Relaxed structures from a DFT study of Rh on Nb's site in LiNbO3 (R3c)

They can include metastable forms and reference structures, such as a clean host or a free molecule. Learned potentials proposed many of the starting structures, and made any amorphous part.

A periodic cell (Li38Nb37O114Rh, charge +4, atomic moments summing to 3.6 μB), relaxed in r2SCAN with forces of up to 0.13 eV/Å left:
190
Lattice="7.7065 10.3818 4.6279 12.8441 -1.4831 -4.6279 -5.1376 11.8649 -4.6279" pbc="T T T"
O 8.467 8.925 -7.798
O 6.027 10.335 -7.82
O 8.475 11.588 -7.714
Li 5.02 8.814 -6.963
Li 10.365 8.807 -7.035
Li 7.755 13.401 -7.042
Rh 7.54 10.157 -6.804
Nb 2.568 10.37 -6.262
Nb 10.274 5.97 -6.246
Nb 10.255 14.849 -6.247
O 6.756 8.983 -5.617
O 12.14 3.041 -5.358
O 9.272 4.625 -5.362
O 4.481 7.504 -5.388
O 9.579 7.602 -5.424
O 11.719 9.097 -5.364
O -0.892 10.215 -5.354
O 4.29 10.208 -5.418
O 1.881 11.913 -5.36
O 12.138 11.949 -5.351
O 4.12 13.434 -5.361
O 6.825 14.501 -5.373
O 11.939 14.641 -5.366
O 11.842 17.906 -5.36
O 6.825 5.757 -5.345
O 11.925 5.788 -5.333
O 1.595 9.027 -5.34
O 9.252 13.47 -5.346
O 9.572 16.369 -5.347
O 8.714 10.764 -5.215
O 7.57 11.441 -5.162
Li 10.27 3.082 -4.659
Li 2.575 7.403 -4.649
Li 7.742 7.405 -4.614
Li 12.892 7.422 -4.642
Li -0.001 11.845 -4.641
Li 7.678 16.342 -4.636
Li 12.762 16.29 -4.647
Li 4.952 11.85 -4.495
Li 10.354 12.015 -4.476
Nb 10.149 0.149 -4.098
Nb 15.32 17.597 -4.096
Nb -2.538 13.33 -3.986
Nb 7.715 4.446 -3.916
Nb 12.834 4.459 -3.918
Nb 10.333 8.777 -3.858
Nb 0.023 8.914 -3.914
Nb 5.088 8.906 -3.942
Nb 2.514 13.313 -3.95
Nb 12.842 13.394 -3.941
Nb 10.27 17.775 -3.902
Nb 7.787 13.483 -3.84
O 8.603 -0.183 -3.07
O 8.73 3.063 -3.065
O 8.406 5.984 -3.055
O 6.16 7.572 -3.122
O -1.668 8.707 -3.056
O 8.58 8.743 -3.12
O 13.706 8.696 -3.066
O 10.886 10.443 -3.114
O 16.092 10.438 -3.053
O 5.839 10.468 -3.138
O 3.54 11.99 -3.058
O 13.827 11.982 -3.055
O 6.059 13.133 -3.126
O 0.842 13.169 -3.052
O 16.303 13.17 -3.071
O 3.258 14.867 -3.063
O 13.55 14.912 -3.054
O 0.995 16.425 -3.078
O 6.161 16.426 -3.053
O 16.4 16.453 -3.059
O 3.463 17.607 -3.061
O 13.748 17.636 -3.054
O 11.008 1.416 -2.992
O 5.801 1.538 -3.043
O 3.554 3.087 -3.027
O 13.84 3.096 -3.044
O 11.173 4.214 -3.03
O 6.04 4.262 -3.028
O 3.261 6.014 -3.041
O 13.522 5.988 -3.031
O 11.245 7.455 -2.989
O 1 7.553 -3.031
O 3.478 8.757 -3.032
O 0.649 10.466 -3.021
O -1.667 11.975 -3.007
O 8.722 12.069 -2.976
O 11.199 13.185 -3.034
O -1.961 14.85 -3.027
O 8.467 14.962 -2.991
O 11.286 16.43 -3.038
O 8.603 17.64 -3.015
O 10.941 19.335 -3.048
Li 7.68 1.486 -2.317
Li 15.417 5.92 -2.317
Li -0.013 5.95 -2.309
Li 5.147 5.959 -2.331
Li 2.547 10.399 -2.276
Li 7.714 10.398 -2.331
Li 12.8 10.359 -2.336
Li 5.177 14.81 -2.335
Li 15.441 14.828 -2.291
Li -0.037 14.851 -2.324
Li 7.711 19.302 -2.311
Li 10.267 5.857 -2.248
Li 10.326 14.849 -2.234
Nb 15.309 11.873 -1.68
Nb 2.61 16.21 -1.694
Nb 10.258 2.916 -1.609
Nb -0.023 2.993 -1.623
Nb 5.127 2.984 -1.623
Nb 2.562 7.396 -1.594
Nb 7.705 7.425 -1.629
Nb 12.895 7.402 -1.568
Nb 17.957 7.396 -1.621
Nb -0.015 11.904 -1.598
Nb 5.153 11.866 -1.62
Nb 10.274 11.858 -1.579
Nb 12.868 16.303 -1.597
Nb 7.702 16.372 -1.558
Nb 5.15 20.743 -1.621
O 1.881 0.062 -0.775
O 6.693 6.072 -0.767
O 7.024 8.966 -0.765
O 17.289 8.955 -0.751
O 19.521 10.5 -0.773
O 6.824 11.686 -0.756
O 11.981 11.665 -0.759
O 4.487 13.423 -0.776
O 1.821 17.806 -0.775
O 4.12 1.597 -0.691
O 1.621 2.78 -0.697
O 6.8 2.775 -0.741
O 4.437 4.495 -0.728
O 9.629 4.457 -0.718
O 11.862 6.048 -0.721
O 1.561 6.055 -0.719
O 4.243 7.237 -0.732
O 9.372 7.215 -0.743
O 14.554 7.237 -0.716
O 12.169 8.95 -0.743
O 1.898 8.969 -0.744
O 4.141 10.527 -0.738
O 9.3 10.486 -0.73
O 14.446 10.5 -0.732
O 1.632 11.688 -0.713
O 17.085 11.763 -0.741
O 9.622 13.411 -0.7
O 14.736 13.412 -0.741
O 1.58 14.938 -0.75
O 6.719 14.975 -0.731
O 11.863 14.973 -0.711
O 4.238 16.157 -0.742
O 9.381 16.154 -0.696
O 7.006 17.901 -0.717
O 4.136 19.395 -0.739
O 1.672 20.57 -0.749
Li 2.54 4.445 0.013
Li 7.7 4.46 -0.046
Li 5.141 8.901 -0.013
Li 10.275 8.883 0.003
Li 15.417 8.872 0.019
Li 2.599 13.337 -0.022
Li 12.84 13.339 0.009
Li 7.706 13.351 -0.001
Li 5.155 17.819 0.02
Nb 5.134 5.928 0.697
Nb 10.288 5.926 0.71
Nb 2.56 10.371 0.709
Nb 7.706 10.376 0.692
Nb 12.835 10.38 0.703
Nb 10.271 14.843 0.729
Nb 5.136 14.851 0.702
O 3.459 5.729 1.592
O 5.812 7.465 1.58
O 10.96 7.472 1.582
O 3.552 9.012 1.581
O 8.698 9.022 1.575
O 13.852 9.024 1.584
O 6.032 10.18 1.568
O 11.169 10.193 1.575
O 8.365 11.92 1.584
O 6.123 13.481 1.565
O 8.596 14.663 1.601
O 5.798 16.395 1.604
Li 7.706 7.424 2.203
Li 5.161 11.849 2.208
Li 10.243 11.836 2.281
Li 7.702 10.391 4.215

A periodic cell (Li38Nb37O114Rh, charge -4), relaxed in r2SCAN:
190
Lattice="7.7065 10.3818 4.6279 12.8441 -1.4831 -4.6279 -5.1376 11.8649 -4.6279" pbc="T T T"
Li 7.703 10.404 -9.17
O 6.08 10.506 -7.681
O 8.625 11.72 -7.696
O 8.37 8.921 -7.615
Li 5.22 8.922 -6.913
Li 10.23 8.956 -6.903
Li 7.698 13.26 -6.917
Rh 7.724 10.387 -6.398
Nb 10.28 5.928 -6.25
Nb 2.58 10.386 -6.247
Nb 10.289 14.817 -6.249
O 12.157 3.021 -5.373
O 9.281 4.56 -5.377
O 6.796 5.746 -5.375
O 11.952 5.756 -5.368
O 4.414 7.448 -5.357
O 1.579 9.024 -5.372
O -0.892 10.211 -5.371
O 1.884 11.925 -5.368
O 12.177 11.909 -5.376
O 4.161 13.48 -5.38
O 11.972 14.649 -5.37
O 6.827 14.681 -5.354
O 9.612 16.359 -5.368
O 11.869 17.912 -5.368
O 9.596 7.439 -5.337
O 6.657 8.966 -5.316
O 11.888 8.992 -5.344
O 4.226 10.219 -5.345
O 9.482 10.195 -5.32
O 7.06 11.937 -5.297
O 9.318 13.479 -5.343
Li 7.706 7.432 -4.67
Li 5.172 11.845 -4.679
Li 10.273 11.853 -4.665
Li 10.291 2.973 -4.612
Li 2.586 7.441 -4.6
Li 12.814 7.421 -4.594
Li 0.008 11.855 -4.61
Li 7.739 16.276 -4.606
Li 12.838 16.313 -4.616
Nb 12.91 4.452 -3.958
Nb -0.013 8.848 -3.954
Nb 5.275 8.894 -4.009
Nb 10.213 9.004 -4.024
Nb 7.648 13.231 -4.002
Nb 10.255 17.847 -3.97
Nb 10.271 -0.01 -3.918
Nb 7.701 4.462 -3.945
Nb 12.849 13.333 -3.944
Nb -2.555 13.353 -3.921
Nb 2.595 13.355 -3.947
Nb 15.42 17.815 -3.913
O 8.57 -0.159 -3.052
O 8.701 3.095 -3.068
O 13.854 3.068 -3.056
O 6.03 4.269 -3.058
O 11.193 4.27 -3.074
O 8.402 5.982 -3.053
O 0.977 7.513 -3.051
O -1.695 8.724 -3.062
O 3.445 8.673 -3.053
O 0.684 10.414 -3.071
O 13.84 11.972 -3.062
O 0.922 13.163 -3.051
O 11.18 13.171 -3.051
O 16.296 13.179 -3.056
O 3.266 14.894 -3.056
O 8.365 14.899 -3.053
O 13.53 14.877 -3.064
O 11.269 16.443 -3.067
O 16.409 16.417 -3.056
O 13.735 17.618 -3.052
O 10.977 19.355 -3.056
O 5.845 1.538 -3.047
O 10.979 1.54 -3.022
O 3.567 3.064 -3.043
O 3.262 5.943 -3.021
O 13.555 5.977 -3.043
O 6.115 7.497 -3.003
O 11.321 7.54 -3.045
O 8.583 8.7 -3.023
O 13.784 8.731 -2.997
O 10.991 10.439 -2.994
O 16.119 10.446 -3.044
O 5.825 10.454 -3.024
O -1.566 11.961 -3.03
O 3.562 11.981 -3.048
O 8.716 11.99 -3.021
O 6.005 13.193 -3.027
O -1.842 14.9 -3.049
O 0.992 16.418 -3.049
O 6.097 16.433 -3.017
O 3.451 17.619 -3.048
O 8.61 17.616 -3.038
Li 10.294 5.954 -2.36
Li 2.594 10.355 -2.357
Li 10.249 14.819 -2.366
Li 7.724 1.499 -2.308
Li 0.033 5.919 -2.301
Li 5.146 5.921 -2.294
Li 15.411 5.954 -2.299
Li 7.713 10.376 -2.336
Li 12.855 10.379 -2.3
Li 0.022 14.812 -2.31
Li 5.139 14.825 -2.298
Li 15.403 14.835 -2.314
Li 7.702 19.247 -2.303
Nb 10.315 2.976 -1.65
Nb 12.757 7.429 -1.671
Nb 2.629 7.481 -1.665
Nb 7.739 16.243 -1.668
Nb 0.012 2.967 -1.613
Nb 5.135 2.964 -1.623
Nb 7.707 7.43 -1.626
Nb 17.981 7.421 -1.62
Nb -0.002 11.835 -1.649
Nb 10.291 11.842 -1.624
Nb 5.151 11.856 -1.626
Nb 15.426 11.865 -1.619
Nb 2.578 16.323 -1.616
Nb 12.802 16.319 -1.642
Nb 5.144 20.761 -1.615
O 1.569 6.069 -0.754
O 7.047 17.849 -0.758
O 1.886 0.049 -0.732
O 4.16 1.59 -0.745
O 1.68 2.797 -0.726
O 6.821 2.786 -0.735
O 4.459 4.507 -0.738
O 9.594 4.509 -0.742
O 6.728 6.035 -0.731
O 11.856 6.034 -0.709
O 4.262 7.236 -0.721
O 9.376 7.24 -0.726
O 14.51 7.204 -0.736
O 1.88 8.948 -0.709
O 7.016 8.958 -0.721
O 12.159 8.965 -0.718
O 17.285 8.95 -0.734
O 4.166 10.495 -0.732
O 9.289 10.494 -0.72
O 14.422 10.502 -0.737
O 19.556 10.503 -0.734
O 1.686 11.657 -0.727
O 6.824 11.697 -0.724
O 11.968 11.703 -0.716
O 17.094 11.709 -0.743
O 4.446 13.399 -0.73
O 9.598 13.389 -0.733
O 14.722 13.404 -0.745
O 1.591 14.941 -0.748
O 6.71 14.938 -0.717
O 11.849 14.931 -0.739
O 4.251 16.139 -0.734
O 9.383 16.126 -0.709
O 1.875 17.846 -0.737
O 4.145 19.399 -0.729
O 1.683 20.595 -0.726
Li 7.719 4.448 -0.008
Li 2.582 4.475 -0.016
Li 5.14 8.9 0.01
Li 10.277 8.887 0.006
Li 15.388 8.885 -0.016
Li 2.572 13.336 -0.007
Li 12.852 13.349 0.003
Li 7.726 13.351 0.001
Li 5.16 17.783 -0.013
Nb 5.158 5.931 0.699
Nb 10.282 5.918 0.68
Nb 2.576 10.395 0.687
Nb 7.712 10.381 0.701
Nb 12.85 10.383 0.702
Nb 5.144 14.816 0.696
Nb 10.287 14.819 0.683
O 3.477 5.769 1.574
O 5.849 7.467 1.581
O 10.95 7.474 1.573
O 3.585 9.015 1.572
O 8.694 9.013 1.583
O 13.822 9.007 1.575
O 6.035 10.215 1.582
O 11.165 10.212 1.58
O 8.403 11.909 1.59
O 6.117 13.451 1.587
O 8.597 14.626 1.574
O 5.838 16.355 1.576
Li 7.715 7.406 2.331
Li 5.143 11.868 2.339
Li 10.289 11.864 2.333

A periodic cell (Li38Nb37O114Rh, charge -3, atomic moments summing to 1 μB), relaxed in r2SCAN with forces of up to 0.13 eV/Å left:
190
Lattice="7.7065 10.3818 4.6279 12.8441 -1.4831 -4.6279 -5.1376 11.8649 -4.6279" pbc="T T T"
Li 7.721 10.401 -9.176
O 8.634 11.754 -7.733
O 8.376 8.918 -7.639
O 6.102 10.537 -7.643
Li 5.215 8.91 -6.901
Li 10.227 8.951 -6.906
Li 7.692 13.271 -6.917
Rh 7.72 10.385 -6.401
Nb 10.271 5.931 -6.249
Nb 2.575 10.379 -6.247
Nb 10.282 14.822 -6.249
O 12.158 3.018 -5.382
O 9.275 4.554 -5.381
O 6.794 5.748 -5.379
O 11.947 5.752 -5.379
O 4.405 7.44 -5.363
O 1.568 9.019 -5.381
O 11.88 8.999 -5.356
O -0.899 10.204 -5.379
O 1.878 11.928 -5.379
O 12.169 11.91 -5.379
O 4.158 13.478 -5.383
O 6.815 14.684 -5.369
O 11.968 14.657 -5.374
O 9.601 16.373 -5.382
O 11.861 17.923 -5.378
O 9.593 7.436 -5.34
O 6.628 8.93 -5.312
O 4.212 10.214 -5.334
O 9.42 10.17 -5.304
O 7.054 11.958 -5.307
O 9.317 13.485 -5.344
Li 7.702 7.435 -4.655
Li 5.177 11.843 -4.671
Li 10.25 11.846 -4.663
Li 10.284 2.969 -4.625
Li 2.572 7.431 -4.606
Li 12.817 7.416 -4.605
Li 0 11.854 -4.621
Li 7.722 16.287 -4.613
Li 12.839 16.317 -4.622
Nb 12.898 4.455 -3.964
Nb -0.016 8.848 -3.956
Nb 5.271 8.889 -4.004
Nb 10.211 9.009 -4.006
Nb 7.644 13.233 -4.001
Nb 10.243 17.83 -3.961
Nb 10.275 -0.013 -3.916
Nb 7.706 4.457 -3.943
Nb 2.583 13.34 -3.943
Nb 12.835 13.339 -3.939
Nb -2.553 13.367 -3.926
Nb 15.419 17.804 -3.914
O 8.57 -0.171 -3.061
O 5.838 1.542 -3.06
O 10.959 1.551 -3.06
O 3.569 3.074 -3.061
O 8.694 3.09 -3.071
O 13.853 3.079 -3.06
O 6.028 4.273 -3.066
O 11.192 4.27 -3.077
O 13.542 5.989 -3.06
O 0.974 7.512 -3.06
O 11.308 7.552 -3.051
O -1.696 8.715 -3.065
O 3.433 8.658 -3.054
O 0.676 10.409 -3.073
O 16.102 10.446 -3.055
O 13.833 11.979 -3.064
O 0.905 13.169 -3.068
O 16.293 13.175 -3.058
O -1.841 14.918 -3.061
O 3.256 14.886 -3.063
O 8.356 14.911 -3.061
O 13.524 14.877 -3.065
O 0.992 16.422 -3.054
O 11.253 16.45 -3.078
O 16.405 16.407 -3.062
O 3.453 17.617 -3.054
O 8.59 17.629 -3.063
O 13.724 17.608 -3.062
O 10.964 19.348 -3.061
O 3.257 5.947 -3.029
O 8.401 5.973 -3.047
O 6.128 7.492 -2.992
O 8.598 8.701 -3.013
O 13.758 8.742 -3.03
O 5.816 10.45 -3.016
O 10.989 10.459 -3.015
O -1.564 11.968 -3.038
O 3.55 11.979 -3.049
O 8.712 11.989 -3.018
O 5.997 13.187 -3.022
O 11.172 13.181 -3.047
O 6.098 16.437 -3.039
Li 10.296 5.958 -2.353
Li 10.24 14.83 -2.353
Li 7.716 1.489 -2.317
Li 0.013 5.924 -2.309
Li 5.142 5.922 -2.295
Li 15.405 5.95 -2.311
Li 2.583 10.347 -2.35
Li 7.708 10.377 -2.338
Li 12.845 10.387 -2.302
Li 0.014 14.821 -2.314
Li 5.129 14.823 -2.303
Li 15.401 14.829 -2.318
Li 7.697 19.261 -2.308
Nb 12.764 7.423 -1.662
Nb 2.62 7.481 -1.662
Nb 7.732 16.237 -1.664
Nb 0.01 2.961 -1.615
Nb 5.145 2.963 -1.625
Nb 10.299 2.985 -1.639
Nb 7.697 7.415 -1.618
Nb 17.986 7.42 -1.617
Nb -0.007 11.838 -1.643
Nb 5.145 11.858 -1.623
Nb 10.28 11.857 -1.616
Nb 15.415 11.865 -1.621
Nb 2.565 16.314 -1.618
Nb 12.812 16.318 -1.633
Nb 5.134 20.766 -1.616
O 4.169 1.591 -0.768
O 1.69 2.808 -0.756
O 6.826 2.793 -0.752
O 1.567 6.072 -0.757
O 14.5 7.223 -0.758
O 17.085 11.706 -0.752
O 14.716 13.403 -0.75
O 11.841 14.934 -0.752
O 1.871 17.845 -0.751
O 7.041 17.838 -0.762
O 1.893 0.057 -0.74
O 4.464 4.507 -0.742
O 9.584 4.51 -0.75
O 6.729 6.034 -0.718
O 11.846 6.037 -0.731
O 4.259 7.233 -0.722
O 9.382 7.232 -0.732
O 1.875 8.961 -0.724
O 7.021 8.954 -0.719
O 12.154 8.966 -0.724
O 17.296 8.96 -0.739
O 4.149 10.499 -0.734
O 9.288 10.496 -0.723
O 14.416 10.502 -0.744
O 19.558 10.503 -0.739
O 1.684 11.679 -0.749
O 6.818 11.691 -0.723
O 11.959 11.701 -0.725
O 4.439 13.4 -0.73
O 9.586 13.399 -0.737
O 1.583 14.941 -0.748
O 6.705 14.936 -0.729
O 4.245 16.13 -0.745
O 9.389 16.13 -0.734
O 4.14 19.398 -0.739
O 1.677 20.597 -0.731
Li 7.711 4.442 0.002
Li 2.582 4.478 -0.019
Li 5.136 8.901 0.003
Li 10.272 8.891 0
Li 15.391 8.892 -0.016
Li 2.564 13.34 -0.007
Li 7.709 13.346 0.002
Li 12.846 13.351 -0.001
Li 5.15 17.778 -0.016
Nb 5.147 5.933 0.699
Nb 10.271 5.929 0.688
Nb 2.562 10.39 0.687
Nb 7.708 10.382 0.7
Nb 12.842 10.382 0.698
Nb 5.133 14.816 0.695
Nb 10.279 14.822 0.69
O 3.473 5.777 1.57
O 5.838 7.475 1.58
O 10.952 7.475 1.569
O 3.573 9.027 1.568
O 8.692 9.011 1.578
O 13.817 9.011 1.568
O 6.031 10.215 1.579
O 11.163 10.209 1.576
O 8.403 11.915 1.579
O 6.122 13.455 1.576
O 8.59 14.638 1.56
O 5.828 16.353 1.567
Li 7.709 7.406 2.328
Li 5.133 11.87 2.326
Li 10.288 11.868 2.323

A periodic cell (Li38Nb37O114Rh, charge -1, atomic moments summing to 1 μB), relaxed in r2SCAN with forces of up to 0.22 eV/Å left:
190
Lattice="7.7065 10.3818 4.6279 12.8441 -1.4831 -4.6279 -5.1376 11.8649 -4.6279" pbc="T T T"
Li 7.717 10.392 -9.215
O 8.356 8.945 -7.615
O 6.145 10.527 -7.626
O 8.639 11.699 -7.628
Li 5.193 8.909 -6.905
Li 10.243 8.929 -6.923
Li 7.707 13.306 -6.911
Rh 7.716 10.401 -6.362
Nb 10.278 5.935 -6.242
Nb 2.572 10.379 -6.236
Nb 10.279 14.832 -6.241
O 12.165 3.025 -5.371
O 9.283 4.565 -5.371
O 6.811 5.755 -5.371
O 11.954 5.758 -5.37
O 4.455 7.465 -5.37
O 9.586 7.456 -5.357
O 1.57 9.016 -5.374
O 11.84 9.03 -5.375
O -0.893 10.203 -5.369
O 1.88 11.928 -5.371
O 12.163 11.921 -5.375
O 4.15 13.47 -5.372
O 9.306 13.479 -5.355
O 6.811 14.646 -5.372
O 11.961 14.658 -5.367
O 9.595 16.378 -5.372
O 11.853 17.92 -5.368
O 6.696 9.044 -5.3
O 4.22 10.221 -5.341
O 9.348 10.193 -5.346
O 7.04 11.899 -5.333
Li 7.706 7.453 -4.657
Li 10.251 11.854 -4.674
Li 10.281 2.969 -4.625
Li 2.584 7.425 -4.618
Li 12.833 7.428 -4.625
Li 5.161 11.844 -4.648
Li 0.002 11.863 -4.625
Li 7.709 16.299 -4.625
Li 12.844 16.316 -4.622
Nb 5.244 8.909 -3.979
Nb 10.225 8.943 -3.958
Nb 7.679 13.278 -3.97
Nb 10.281 -0.003 -3.915
Nb 7.71 4.46 -3.931
Nb 12.868 4.453 -3.94
Nb -0.004 8.886 -3.934
Nb 2.578 13.343 -3.931
Nb 12.838 13.343 -3.931
Nb -2.565 13.356 -3.914
Nb 10.271 17.807 -3.931
Nb 15.411 17.803 -3.911
O 8.595 -0.179 -3.053
O 5.826 1.54 -3.054
O 10.963 1.54 -3.053
O 3.564 3.083 -3.052
O 8.701 3.087 -3.06
O 13.843 3.082 -3.053
O 6.033 4.271 -3.056
O 11.181 4.271 -3.061
O 3.261 5.974 -3.051
O 13.53 5.996 -3.055
O 0.991 7.533 -3.057
O 11.263 7.564 -3.065
O -1.685 8.725 -3.054
O 3.492 8.696 -3.063
O 13.737 8.729 -3.053
O 0.687 10.43 -3.057
O 10.962 10.451 -3.055
O -1.568 11.985 -3.062
O 13.838 11.985 -3.052
O 0.896 13.17 -3.059
O 11.167 13.171 -3.051
O -1.865 14.904 -3.058
O 3.253 14.889 -3.053
O 8.362 14.863 -3.066
O 13.529 14.884 -3.057
O 6.122 16.432 -3.054
O 11.26 16.434 -3.058
O 16.405 16.427 -3.055
O 8.597 17.615 -3.058
O 13.727 17.612 -3.06
O 8.4 5.985 -3.044
O 6.142 7.512 -3.033
O 8.597 8.719 -3.018
O 5.814 10.441 -3.007
O 16.1 10.44 -3.045
O 3.556 11.986 -3.042
O 8.7 11.974 -3.041
O 6.014 13.167 -3.045
O 16.306 13.169 -3.047
O 0.995 16.434 -3.046
O 3.463 17.62 -3.046
O 10.97 19.34 -3.047
Li 7.709 1.485 -2.311
Li 0.011 5.934 -2.311
Li 5.144 5.93 -2.304
Li 10.288 5.946 -2.324
Li 15.411 5.94 -2.309
Li 2.588 10.358 -2.329
Li 7.703 10.381 -2.314
Li 12.84 10.385 -2.311
Li 0.009 14.831 -2.309
Li 5.136 14.826 -2.308
Li 10.254 14.825 -2.328
Li 15.412 14.829 -2.31
Li 7.705 19.273 -2.31
Nb 0.003 2.965 -1.61
Nb 5.142 2.967 -1.613
Nb 10.278 2.975 -1.621
Nb 7.7 7.412 -1.61
Nb 12.818 7.423 -1.633
Nb 17.989 7.415 -1.608
Nb 2.606 7.455 -1.646
Nb 0.006 11.859 -1.621
Nb 5.14 11.867 -1.611
Nb 10.276 11.862 -1.618
Nb 15.415 11.865 -1.61
Nb 2.569 16.315 -1.609
Nb 7.715 16.283 -1.635
Nb 12.835 16.311 -1.616
Nb 5.137 20.77 -1.608
O 1.586 6.077 -0.75
O 1.883 0.061 -0.727
O 4.154 1.603 -0.741
O 1.678 2.787 -0.726
O 6.82 2.793 -0.74
O 4.46 4.51 -0.737
O 9.59 4.51 -0.741
O 6.721 6.043 -0.724
O 11.849 6.051 -0.741
O 4.258 7.239 -0.727
O 9.383 7.233 -0.732
O 14.505 7.24 -0.742
O 1.888 8.965 -0.737
O 7.024 8.954 -0.723
O 12.154 8.964 -0.737
O 17.309 8.956 -0.721
O 4.144 10.508 -0.726
O 9.284 10.502 -0.729
O 14.419 10.502 -0.737
O 19.566 10.499 -0.727
O 1.679 11.688 -0.738
O 6.814 11.691 -0.722
O 11.953 11.688 -0.736
O 17.092 11.687 -0.73
O 4.449 13.411 -0.73
O 9.591 13.402 -0.74
O 14.728 13.405 -0.74
O 1.58 14.947 -0.738
O 6.711 14.942 -0.734
O 11.849 14.94 -0.744
O 4.246 16.137 -0.734
O 9.386 16.133 -0.741
O 7.03 17.839 -0.746
O 1.884 17.855 -0.734
O 4.141 19.413 -0.719
O 1.68 20.596 -0.721
Li 7.71 4.447 0.011
Li 2.574 4.465 -0.004
Li 5.139 8.904 0.009
Li 10.273 8.897 0.006
Li 15.41 8.898 0.003
Li 2.57 13.348 0.008
Li 7.71 13.347 0.007
Li 12.846 13.346 0.005
Li 5.142 17.796 0.001
Nb 5.142 5.937 0.703
Nb 10.276 5.934 0.699
Nb 2.569 10.383 0.7
Nb 7.709 10.382 0.703
Nb 12.841 10.381 0.7
Nb 5.14 14.826 0.701
Nb 10.277 14.83 0.697
O 3.464 5.764 1.574
O 5.83 7.476 1.588
O 10.957 7.475 1.582
O 3.566 9.024 1.585
O 8.698 9.017 1.585
O 13.831 9.016 1.57
O 6.033 10.207 1.585
O 11.163 10.205 1.581
O 8.397 11.92 1.584
O 6.132 13.464 1.585
O 8.599 14.645 1.577
O 5.827 16.369 1.573
Li 7.711 7.414 2.331
Li 5.139 11.865 2.329
Li 10.281 11.867 2.327
